Computed values

Q: What does LAK on r²SCAN geometries give for an In atom (bonded to 5 O; 2.85 Å from the defect) at interstitial H (charge +1; as a hydroxyl; nearest metals Zn at 2.5 Å, In at 2.6 Å, In at 2.9 Å, In at 3.1 Å and Ga at 3.2 Å) in amorphous multicomponent oxide with In, Ga and Zn cations in a mole ratio of 4:2:3 (remark: such values missed their lab check, which had only other elements; a learned potential made the glass)?
A: The ¹¹⁵In quadrupolar coupling constant C_Q is -96 MHz.

Task: estimate the r²SCAN+rVV10 result for SiMe3Cl adsorbed on 4H-SiC(0001), with one H on each top Si atom (undissociated, 1.02 molecules/nm²).
Answer: Bader net charge on the adsorbed molecule or its fragments -0.01 e and vacuum-level change caused by the adsorbate -0.33 eV

Task: estimate the r²SCAN+rVV10 result for XeF2 adsorbed on hydroxylated α-Al2O3(0001), with 15.3 bridging OH per nm² (coverage 0.73 per nm², intact).
Answer: Bader net charge on the adsorbed molecule or its fragments -0.02 e and vacuum-level change caused by the adsorbate 0.43 eV

Task: estimate the rev-vdW-DF2//r²SCAN+rVV10 result for the reaction Mo* + 6 CO(g) → Mo(CO)6(g) at the added Mo atom (originally bonded to 4 Mo) on Mo(110) with one atom added on the surface (cell area 1.75 nm²) (remark: not checked against measurements).
Answer: overall reaction energy per removed atom -5.95 eV

Q: What does DFT (r2SCAN) give for the lithium tantalum oxide LiTaO3 (R3c) (structure type LiNbO3, tensile axis ∥ [2-1-13], other σij = 0)?
A: The length of the most stretched Ta–O bond at 10% tensile strain is 2.497 Å.

Q: What does B2GP-PLYP-D3(BJ)//ωB97X-D3(BJ) give for the gas-phase ion-pair formation e⁻ + ScCl2(NCO) → ScCl(NCO)⁺ + Cl⁻ + e⁻ (remark: not checked against measurements)?
A: The thermodynamic threshold (T = 0 K) is 8.64 eV.

Q: What does HSE06 on r²SCAN geometries give for a Zn atom (bonded to 4 O; 2.64 Å from the defect) at interstitial H (charge -1; as a hydroxyl; nearest metals Zn at 2.4 Å, In at 2.6 Å, Zn at 2.6 Å, In at 2.7 Å and Zn at 2.9 Å) in amorphous multicomponent oxide with In, Ga and Zn cations in a mole ratio of 5:1:3 (remark: such values missed their lab check; a learned potential made the glass; it may ionize in a larger cell; metals trap two of the electrons, and in HSE06 such forms are almost never as stable as charge +1; includes a lasting rearrangement of the glass)?
A: The zinc-67 quadrupolar coupling C_Q is 16.0 MHz.

Task: estimate the B2GP-PLYP-D3(BJ)//ωB97X-D3(BJ) result for the gas-phase dissociative ionization e⁻ + GaO → Ga + O⁺ + 2 e⁻ (remark: not checked against measurements).
Answer: thermodynamic threshold (T = 0 K) 17.64 eV

Task: estimate the DD-PBE0 result for the O-site Cl dopant in amorphous InGaZnO (In/Ga/Zn = 5/1/6) (O site originally coordinated by two Zn at 1.90 and 1.93 Å and one In at 2.09 Å) (remark: a learned potential made the glass; not checked against measurements; one site in one model; the ion has left its site, so it's more like an interstitial near a neutral vacancy; includes a lasting rearrangement of the glass).
Answer: E_CBM - E(+/-) -0.85 eV

Task: estimate the DFT (r2SCAN) result for the niobium rhenium silicide NbReSi (P-62m).
Answer: cell parameter a 6.828 Å and lattice parameter c 3.309 Å
Experimentally, it has a = 6.719, c = 3.485 Å (hexagonal ZrNiAl-type, 300 K, powder XRD).

Q: What does r²SCAN+rVV10 give for an N atom (bonded to 2 H and N, and to Ru of the surface; one of 2 alike) of intact adsorbed N2H4 on bare Ru(0001) (coverage 0.99 per nm²)?
A: The N-H bond distance is 1.02 Å, the N–N bond length is 1.47 Å, the nitrogen–ruthenium bond distance to the surface is 2.19 Å and the vertical distance above the highest heavy atom of the adsorbate-free surface is 2.1 Å.

Task: estimate the PBE0-D3(BJ) result for gaseous GeCl3(dmp) (dmp: 3-dimethylaminopropyl).
Answer: minimum Ge-Cl distance from the central atom to a ligand 2.140 Å, d_max(Ge-Cl), center to ligand 2.175 Å, r(Ge-C) between the central atom and the ligand 1.944 Å, r(Ge-N) between the central atom and the ligand 2.891 Å, IAO net atomic charge on the central germanium atom 1.01 e and atoms-in-molecules (AIM) charge of the central Ge atom 1.84 e

Q: What does HSE06 on r²SCAN geometries give for an In atom (bonded to 6 O; 3.55 Å from the defect) at an O vacancy holding two H (charge +2; as one H on metal and a hydroxyl; the missing O was bonded to 2 In and 2 Zn; nearest metals In at 2.0 Å, Zn at 2.5 Å, In at 2.8 Å, Zn at 3.1 Å and Zn at 3.5 Å) in amorphous In-Ga-Zn oxide (In:Ga:Zn = 1:1:2) (remark: such values missed their lab check, which had only other elements; a learned potential made the glass)?
A: The ¹¹⁵In quadrupolar coupling constant C_Q is -188 MHz.

Task: estimate the DFT-PBEsol result for one adsorbed Ir atom on the bare (10-10) surface of GaN (remark: the same calculation in r2SCAN+rVV10 missed its lab check on metal adatoms).
Answer: adsorption energy relative to the free atom (negative = bound) -4.204 eV

Task: estimate the ωB97M-V//ωB97X-D3(BJ) result for the gas-phase dissociative electron attachment e⁻ + Ru(cod)(CO)3 → Ru(CO)3⁻ + cod (cod: 1,5-cyclooctadiene) (remark: not checked against measurements).
Answer: thermodynamic threshold (T = 0 K) 0.92 eV

Task: estimate the optB88-vdW//r²SCAN+rVV10 result for bis(ethylcyclopentadienyl)ruthenium adsorbed on a full inhibitor layer of butanethiol (bound by BuSH → C4H9* + S* + ½ H2; 2.7 per nm²) on bare W(110) (1.48 nm² cell) (remark: not checked against measurements).
Answer: ΔE_ads for the molecularly adsorbed state (negative = stable) -1.12 eV

Task: estimate the DFT (r2SCAN) result for a Ga atom (bonded to 4 O; 3.02 Å from the defect) at interstitial H (charge -1; as H on metal; nearest metals Ga at 1.7 Å, Zn at 1.7 Å, Ga at 2.5 Å, Zn at 2.7 Å and Ga at 3.0 Å) in amorphous multicomponent oxide with In, Ga and Zn cations in a mole ratio of 1:2:1 (remark: such values missed their lab check; a learned potential made the glass; usually not the lowest form at this charge; includes a lasting rearrangement of the glass).
Answer: C_Q (e²qQ/h) of ⁷¹Ga -22.3 MHz and ηQ 0.85

Q: What does HSE06 (relaxed in HSE06) + transition-state theory with r²SCAN prefactors give for oxygen vacancy in amorphous mixed Ga–Zn oxide, metal ratio Ga:Zn = 1:1 (S5 (162-atom structural model)) (remark: a learned potential made the glass; not checked against measurements; a lower path may be missing)?
A: The diffusion activation energy of the defect (charge state +2, 100–400 °C) is 1.50 eV and the log D0 (base 10, D0 in cm²/s) from the Arrhenius relation D = D0 exp(-Ea/kT), q = +2, 100 to 400 °C is -1.6.

Task: estimate the PBEsol + dilute-defect thermodynamics result for the titanium silicide TiSi2 (Cmcm) (0.2 atomic percent excess silicon) (remark: the same calculation in r2SCAN missed its lab check on diffusion in compounds).
Answer: Ea,eff(V_Si, ∥b, 300 °C), formation + migration 3.27 eV and sum of effective formation and migration energies for Si interstitial diffusion along b at 300 °C 5.27 eV

Task: estimate the PBE0-D3(BJ)/SMD//B3LYP-D4 with 12 explicit outer waters result for the aqueous equilibrium C4H6NO4⁻ ⇌ C4H5NO4²⁻ + H⁺ (ligand, in any protonation state: iminodiacetate) (remark: the method's mean absolute error on like measurements is 1.6 log units; a structure keeps a stray imaginary mode).
Answer: acid dissociation constant (pKa) at 25 °C 7.4

Task: estimate the r²SCAN+rVV10 on rescaled r²SCAN geometries result for a C interstitial (C_{i}) in zirconium nitride ZrN (Fm-3m) (most stable site, C takes a site of N and pushes that atom out, C next to 1 N, host N displaced off the lattice sites, C taken from diamond) (remark: not checked against measurements).
Answer: energy of solution ΔE_sol (ZPE not included) 4.05 eV

Task: estimate the DFT (r2SCAN) result for am-Zr61Ni39 (nonmagnetic calculation, bond cutoff 0.45 Å above the sum of the covalent radii) (remark: a learned potential made the glass).
Answer: mean Ni-Ni coordination number 1.74, average coordination number of Ni by Zr 7.74, average coordination number of Zr by Ni 4.95 and mean Zr-Zr coordination number 9.42

Q: What does PBEsol ΔSCF on r²SCAN+rVV10 geometries give for a Hf atom (bonded to 4 N, and to 2 O of the surface) of intact adsorbed Hf(NMe2)4 on bare monoclinic HfO2(-111) (coverage 0.76 per nm²) (remark: not checked against measurements; less sure for a transition metal in a compound)?
A: The shift of the Hf 4f7/2 core-electron binding energy (CEBE) from that of Hf bonded to 4 N in an isolated Hf(NMe2)4 molecule is 0.37 eV.

Q: What does harmonic transition-state theory on optB88-vdW//rev-vdW-DF2 give for the splitting of surface-bound Mo(NH2)(CO)3 into surface-bound Mo(NH)(CO)3 and one hydrogen adatom on the (001) face of beta-Mo2N terminated by molybdenum and nitrogen (remark: the same calculation in rev-vdW-DF2 missed its lab check on barriers)?
A: The log10 of the forward rate constant in s⁻¹ at 200 °C is 2.1, the log10 of the forward rate constant in s⁻¹ at 300 °C is 4.1, the log10 of the forward rate constant in s⁻¹ at 400 °C is 5.4 and the log10 of the reverse rate coefficient in s⁻¹ per surface site at 300 °C, for unit coverages of the reacting species is 2.0.

Task: estimate the transition-state theory on HSE06-D3(BJ)//r²SCAN+rVV10 result for HfCl4 adsorbed on a full inhibitor layer of butyl(dimethylamino)dimethylsilane (bound by SiMe2(nBu)(NMe2) + H* → SiC6H15* + C2H7N; 2.1 per nm²) on amorphous SiO2 with 4.1 OH/nm² (supercell area of 1.45 nm²) (remark: not checked against measurements; one patch of a glass that a learned potential made; the slab has a lower form; with estimated vibrations).
Answer: molecular desorption activation energy from the local Arrhenius slope at 250 °C 0.94 eV, lg(k_des/s⁻¹), molecular desorption, T = 150 °C 6.1, lg(k_des/s⁻¹), molecular desorption, T = 250 °C 8.3 and lg(k_des/s⁻¹), molecular desorption, T = 350 °C 9.7

Q: What does transition-state theory on rev-vdW-DF2//r²SCAN+rVV10 give for the reaction [C4H10O3Si]H* + HfCp(NMe2)3 → [C4H10O3Si]Hf(C5H5)(NMe2)2* + HNMe2 (HfCp(NMe2)3 = (cyclopentadienyl)tris(dimethylamido)hafnium) at a full inhibitor layer of butyltrihydroxysilane (bound by Si(nBu)(OH)3 + NH2* → SiC4H11O3* + NH3; 3.4 per nm²) on a-Si3N4 with 4.3 NH2/nm² and 4.3 NH/nm² (at a gas pressure of 10 Pa, in a 1.16 nm² simulation cell) (remark: not checked against measurements; an unconfirmed saddle; its edge-sharing tetrahedra may be unusually reactive; one patch of a glass that a learned potential made; the separated products may be too high; the slab has a lower form; with estimated vibrations)?
A: The log10 of the net turnover frequency in s⁻¹ at 150 °C, neglecting competing reactions is -10.4, the log10 of the net turnover frequency in s⁻¹ at 250 °C, neglecting competing reactions is -9.6 and the log10 of the net turnover frequency in s⁻¹ at 350 °C, neglecting competing reactions is -9.0.

Q: What does rev-vdW-DF2 give for pseudomorphic Ni on graphene (remark: the same calculation in r2SCAN+rVV10 missed its lab check on wetting)?
A: The wetting energy per atom for monolayer 1 (relative to unstrained bulk metal, negative if wetting is favorable) is 1.31 eV, the incremental formation energy per atom of layer 2 vs. unstrained bulk metal is 0.01 eV, the incremental formation energy per atom of layer 3 vs. unstrained bulk metal is 0.03 eV and the formation energy of the first monolayer per unit area, from the bulk metal and the bare substrate is 4.00 J m⁻².

Q: What does r²SCAN+rVV10 give for polar orthorhombic (Pca21) ZrO2 with Ga on 6.25% of the cation sites and compensating vacancies on 1.56% of the O sites ((001) film at +2% biaxial strain, one quasi-random Zr30Ga2O63 cell)?
A: The effective coordination number around Ga is 4.6, the mean bond length at Ga sites is 1.944 Å, the effective coordination number around Zr is 6.3, the mean bond length at Zr sites is 2.145 Å, the effective coordination number around O is 3.2 and the mean bond length at O sites is 2.133 Å.

Task: estimate the transition-state theory on r²SCAN+rVV10 result for the reaction Ru(EtCp)2 → C14H17Ru* + H* (by C-H scission; Ru(EtCp)2 = bis(ethylcyclopentadienyl)ruthenium) at a full inhibitor layer of aniline (bound by aniline → C6H6N* + ½ H2; 3.4 per nm²) on bare WC(0001), ending in W (at a gas pressure of 10 Pa, in a 0.88 nm² simulation cell) (remark: not checked against measurements; an unconfirmed saddle; assumes that the H is carried off; crowded by its periodic images; other bonds change too; with estimated vibrations).
Answer: log10 of the net turnover frequency in s⁻¹ at 150 °C, neglecting competing reactions -4.0, log10 of the net turnover frequency in s⁻¹ at 250 °C, neglecting competing reactions -3.4 and log10 of the net turnover frequency in s⁻¹ at 350 °C, neglecting competing reactions -3.0

Task: estimate the ωB97M-V//PBE0-D3(BJ) result for the gas-phase reaction Li(OH) → Li + OH (remark: not checked against measurements).
Answer: BDE_298 430.8 kJ/mol, ΔGr at 298 K and 1 bar 398 kJ/mol, ΔGr at 500 K and 1 bar 375 kJ/mol and ΔGr at 700 K and 1 bar 352 kJ/mol

Task: estimate the RPBE ΔSCF on r²SCAN+rVV10 geometries result for a Si atom (bonded to 2 H and 2 Cl) of intact adsorbed SiH2Cl2 on clean RuAl(110) (coverage 1.00 × 10¹⁴ cm⁻²) (remark: its lab check passed, but had no case like this; at best metastable, as a reacted form is lower).
Answer: Si 2p3/2 XPS peak position on a Fermi-referenced binding-energy scale calibrated with one measured line 102.29 eV

Task: estimate the HSE06-D3//r²SCAN+rVV10 result for HF adsorbed on bare tetragonal SrTiO3(001), TiO2-ended (coverage 0.83 per nm², intact) (remark: not checked against measurements; the real surface's reconstruction is left out; at best metastable, as a reacted form is lower in r2SCAN+rVV10).
Answer: adsorption energy E_ads (negative = exothermic) -0.53 eV